Crystal; Symmetry; Case; expt.; Method; Remark; Magnetic moment per atom [Bohr magnetons per atom]
monoclinic CsS₂V; C2/c, No. 15; -; -; DFT (PBEsol); -; 0.10
α-BFO; -; -; BiFeO3 (perovskite): saturation moment per atom 0.01 μB (in a saturating field, 5 K, weak ferromagnetism of canted antiferromagnet, epitaxial film, SQUID magnetometry); vdW-DF-cx; -; 0.00
BaSrLaRuO6; R3; +3% uniaxial strain along [11-20]; -; HSE06 hybrid DFT; not the ground state; 0.30
triclinic AgCoGaSSe₂; P1, No. 1; -; -; DFT-LDA; not the ground state; 0.46
CuSeO3; P-1; at 2 GPa; CuSeO3 (Pnma) at ambient pressure: saturation moment per atom 0.16 μB (powder, SQUID magnetometry in 1 T); r²SCAN+D4; not the ground state; 0.20
tetragonal CoIrRh₂; I4̄m2, No. 119; -; -; DFT-LDA; -; 0.46
cubic Fe₃PPd; Pm3̄m, No. 221; -; -; optB86b-vdW+SOC; -; 1.48
L12 Pd₃V; -; (111)-plane biaxial strain: +1.6%; -; SCAN+rVV10; not the ground state; 0.33